Within GGA-PBE, Br1 Cl1 In1 Tl1 in P4mm, no. 99 is found to have a lattice constant a of 3.970 Å, a lattice constant c of 8.018 Å, a density of 5.709 g/cm³, a mean distance to the nearest neighbour of 3.274 Å, a shortest distance from Cl to its first shell of neighbours of 3.234 Å and a longest distance from Cl to its first shell of neighbours of 4.017 Å.
Within GGA-PBEsol, Cd1 Fe1 In8 in C222, no. 21 is found to have a lattice constant a of 6.892 Å, a lattice constant b of 10.51 Å, a lattice constant c of 6.660 Å, a density of 7.485 g/cm³, a mean distance to the nearest neighbour of 2.701 Å and a shortest distance from In to its first shell of neighbours of 2.655 Å.
Br1 Ga1 Mn1 Se2 in P2/m, no. 10 was studied in GGA-PBEsol (remark: not the ground state), where its lattice constant a equals 4.105 Å, its lattice constant b equals 3.644 Å, its lattice constant c equals 7.991 Å, its density equals 5.114 g/cm³, its mean distance to the nearest neighbour equals 2.545 Å and its β of the conventional cell equals 100.0 °.
Within GGA-PBEsol, Ge1 Si2 in Imm2, no. 44 (biaxially strained by +1.6% in the (001) plane) is found to have a lattice constant a of 3.959 Å, a lattice constant b of 11.86 Å, a lattice constant c of 5.428 Å, a density of 3.357 g/cm³, a mean distance to the nearest neighbour of 2.382 Å and a shortest distance from Si to its first shell of neighbours of 2.365 Å.
Within GGA-PBE, Ge8 Si7 Sn1 in Cm, no. 8 is found to have a lattice constant a of 13.29 Å, a lattice constant b of 4.009 Å, a lattice constant c of 13.90 Å, a density of 4.079 g/cm³, a mean distance to the nearest neighbour of 2.431 Å and a β of the conventional cell of 99.97 °.
Within GGA-PBEsol, O4 Ti1 V1 in P-421m, no. 113 (-3% uniaxial strain parallel to [001]) is found to have a lattice constant a of 4.603 Å, a lattice constant c of 5.591 Å, a density of 4.565 g/cm³, a mean distance to the nearest neighbour of 1.883 Å, a shortest distance from V to its first shell of neighbours of 1.865 Å and a longest distance from V to its first shell of neighbours of 1.944 Å.
Within GGA-PBEsol, O3 Pr2 in P-3m1, no. 164 is found to have a lattice constant a of 3.780 Å, a lattice constant c of 5.858 Å, a density of 7.554 g/cm³, a mean distance to the nearest neighbour of 2.342 Å and a shortest distance from Pr to another atom of 2.277 Å. As measured, O3 Pr2 (P-3m1) has a = 3.85, c = 6 Å (A-type (hexagonal La2O3 type)) and a density of 7.07 g/cm³ (hexagonal).
rutile TiO2 was studied in GGA-PBEsol, where its lattice constant a equals 4.585 Å, its lattice constant c equals 2.938 Å, its density equals 4.295 g/cm³ and its mean distance to the nearest neighbour equals 1.941 Å. In the lab, it shows a = 4.59, c = 2.96 Å (powder, X-ray diffraction) and a density of 4.2 g/cm³ (rutile, 293 K).
Mg1 Sc1 in R-3m, no. 166 was studied in GGA-PBEsol, where its lattice constant a equals 3.225 Å, its lattice constant c equals 15.53 Å, its density equals 2.467 g/cm³, its mean distance to the nearest neighbour equals 3.188 Å and its shortest distance from Sc to another atom equals 3.188 Å.
Bi1 Sb1 Te3 in C2/m, no. 12 (C2/m-ordered, unlike-pair fraction 56%) was studied in PBE+D3(BJ), where its lattice constant a equals 20.16 Å, its lattice constant b equals 4.319 Å, its lattice constant c equals 7.492 Å, its density equals 7.322 g/cm³, its mean distance to the nearest neighbour equals 3.038 Å and its β of the conventional cell equals 97.08 °.
SnPtS4 in P2/m was studied in PBE+D3(BJ), where its lattice constant a equals 5.299 Å, its lattice constant b equals 3.632 Å, its lattice constant c equals 6.257 Å, its density equals 6.096 g/cm³, its mean distance to the nearest neighbour equals 2.430 Å and its β of the conventional cell equals 90.78 °.
NbOCl3 in P42/mnm (-2.4% biaxial strain in the (001) plane) was studied in r²SCAN+D3(BJ), where its lattice constant a equals 10.66 Å, its lattice constant c equals 3.800 Å, its density equals 3.311 g/cm³, its mean distance to the nearest neighbour equals 2.184 Å, its shortest distance from Cl to its first shell of neighbours equals 2.271 Å and its longest distance from Cl to its first shell of neighbours equals 2.552 Å. Experimentally, unstrained NbOCl3 (P42/mnm) has a density of 3.05 g/cm³. Experimentally, unstrained NbOCl3 (tetragonal, P42/mnm) has a = 10.87, c = 3.96 Å.
Within GGA-PBE, Cu1 O1 in P42/mmc, no. 131 (biaxially strained by +2% in the (001) plane) is found to have a lattice constant a of 3.018 Å, a lattice constant c of 5.105 Å, a density of 5.683 g/cm³, a mean distance to the nearest neighbour of 1.976 Å, a shortest distance from Cu to its first shell of neighbours of 1.976 Å and a longest distance from Cu to its first shell of neighbours of 1.976 Å. In experiments on unstrained Cu1 O1 (tenorite, C2/c), the density is 6.515 g/cm³ (X-ray density from cell volume, diffraction).
Within r²SCAN, Bi1 Cs1 F4 in R-3m, no. 166 (under an applied pressure of 6 GPa) is found to have a lattice constant a of 4.073 Å, a lattice constant c of 22.56 Å, a density of 6.422 g/cm³, a mean distance to the nearest neighbour of 2.377 Å, a shortest distance from Cs to its first shell of neighbours of 2.817 Å and a longest distance from Cs to its first shell of neighbours of 2.817 Å.
Within GGA-PBE, ZrNbO4 in P4/mmm (+2.4% uniaxial strain along [001]) is found to have a lattice constant a of 3.571 Å, a lattice constant c of 5.149 Å, a density of 6.275 g/cm³, a mean distance to the nearest neighbour of 2.191 Å, a shortest distance from O to its first shell of neighbours of 2.187 Å and a longest distance from O to its first shell of neighbours of 2.625 Å.
Within PBE+D3(BJ), Al1 As1 B1 N1 in P-6m2, no. 187 is found to have a lattice constant a of 3.253 Å, a lattice constant c of 6.506 Å, a density of 3.528 g/cm³, a mean distance to the nearest neighbour of 1.878 Å, a shortest distance from As to its first shell of neighbours of 1.878 Å and a longest distance from As to its first shell of neighbours of 1.878 Å.
LiLuCr2O6 in Pmn21 was studied in PBE+U, where its lattice constant a equals 7.332 Å, its lattice constant b equals 5.421 Å and its lattice constant c equals 5.091 Å.
Within GGA-PBEsol, Au1 In2 Sn2 in Aea2, no. 41 (biaxially strained by +4.5% in the (001) plane) is found to have a lattice constant a of 6.559 Å, a lattice constant b of 6.838 Å, a lattice constant c of 10.93 Å, a density of 8.999 g/cm³, a mean distance to the nearest neighbour of 2.836 Å and a shortest distance from In to its first shell of neighbours of 2.845 Å.
Within GGA-PBE, Ni1 Si3 Ti1 in Cmmm, no. 65 is found to have a lattice constant a of 3.843 Å, a lattice constant b of 20.25 Å and a lattice constant c of 3.690 Å.
Within GGA-PBE, Na1 W7 in P-4m2, no. 115 (biaxially strained by -3% in the (110) plane) is found to have a lattice constant a of 5.093 Å, a lattice constant c of 4.987 Å, a density of 16.85 g/cm³, a mean distance to the nearest neighbour of 2.583 Å, a shortest distance from Na to its first shell of neighbours of 2.493 Å and a longest distance from Na to its first shell of neighbours of 3.173 Å.
Mo1 S2 Se2 W1 in R3m, no. 160 was studied in PBE+D3(BJ), where its lattice constant a equals 3.218 Å, its lattice constant c equals 37.14 Å, its density equals 7.505 g/cm³ and its mean distance to the nearest neighbour equals 2.448 Å.
MgBi2SnO6 in Cm was studied in GGA-PBE, where its lattice constant a equals 6.024 Å, its lattice constant b equals 5.820 Å, its lattice constant c equals 8.256 Å, its density equals 7.544 g/cm³, its mean distance to the nearest neighbour equals 2.049 Å and its β of the conventional cell equals 92.27 °.
trigonal Se was studied in r²SCAN+D3(BJ), where its lattice constant a equals 4.316 Å, its lattice constant c equals 5.022 Å, its density equals 4.856 g/cm³ and its mean distance to the nearest neighbour equals 2.384 Å. Experiment gives Se (P3221) a = 4.366, c = 4.954 Å (γ, A8, 298 K) and a density of 4.79 g/cm³ (α, blue, hexagonal, 293 K).
Within PBE+D3(BJ), S3 Se1 Sn1 Ti1 in P3m1, no. 156 (biaxially strained by +1.6% in the (0001) plane) is found to have a lattice constant a of 3.615 Å, a lattice constant c of 11.43 Å, a density of 4.385 g/cm³, a mean distance to the nearest neighbour of 2.530 Å, a shortest distance from Se to its first shell of neighbours of 2.601 Å and a longest distance from Se to its first shell of neighbours of 2.601 Å.
Within GGA-PBE, Ba1 In4 Ni1 in Pmma, no. 51 is found to have a lattice constant a of 8.638 Å, a lattice constant b of 4.395 Å and a lattice constant c of 8.236 Å.
Within GGA-PBEsol, Fe1 Ni5 Pt2 in P4/mmm, no. 123 (biaxially strained by +1.5% in the (001) plane) is found to have a lattice constant a of 5.185 Å, a lattice constant c of 3.543 Å, a density of 12.89 g/cm³, a mean distance to the nearest neighbour of 2.546 Å, a shortest distance from Ni to its first shell of neighbours of 2.544 Å and a longest distance from Ni to its first shell of neighbours of 2.604 Å.
Ba1 Hf1 O6 Sr1 Zr1 in Pmmm, no. 47 (under an applied pressure of 10 GPa) was studied in GGA-PBEsol, where its lattice constant a equals 4.069 Å, its lattice constant b equals 5.757 Å, its lattice constant c equals 5.762 Å, its density equals 7.266 g/cm³, its mean distance to the nearest neighbour equals 2.197 Å and its shortest distance from Sr to its first shell of neighbours equals 2.858 Å.
Within GGA-PBE, As1 In2 P1 in R3m, no. 160 (biaxially strained by +2.4% in the (0001) plane) is found to have a lattice constant a of 4.397 Å, a lattice constant c of 20.78 Å, a density of 4.805 g/cm³, a mean distance to the nearest neighbour of 2.628 Å, a shortest distance from In to its first shell of neighbours of 2.589 Å and a longest distance from In to its first shell of neighbours of 2.687 Å.
Within GGA-PBE, Co1 Rh1 in P-6m2, no. 187 (biaxially strained by -2% in the (0001) plane) is found to have a lattice constant a of 2.607 Å, a lattice constant c of 4.249 Å, a density of 10.75 g/cm³, a mean distance to the nearest neighbour of 2.604 Å, a shortest distance from Rh to its first shell of neighbours of 2.604 Å and a longest distance from Rh to its first shell of neighbours of 2.607 Å.
Ba2Hf2Se3Te3 in P-6m2 was studied in GGA-PBE, where its lattice constant a equals 7.565 Å, its lattice constant c equals 6.529 Å, its density equals 6.421 g/cm³, its mean distance to the nearest neighbour equals 2.961 Å, its shortest distance from Hf to its first shell of neighbours equals 2.679 Å and its longest distance from Hf to its first shell of neighbours equals 3.403 Å.
Within GGA-PBE, Na3BiSe3 in P213 (at 0.5 GPa) is found to have a lattice constant a of 8.965 Å, a density of 4.746 g/cm³, a mean distance to the nearest neighbour of 2.859 Å, a shortest distance from Se to its first shell of neighbours of 2.736 Å, a longest distance from Se to its first shell of neighbours of 2.736 Å and a change in volume of -2.462 %.
Ga1 Ir4 Zr1 in F-43m, no. 216 was studied in LDA, where its lattice constant a equals 7.249 Å, its density equals 16.22 g/cm³ and its mean distance to the nearest neighbour equals 2.703 Å.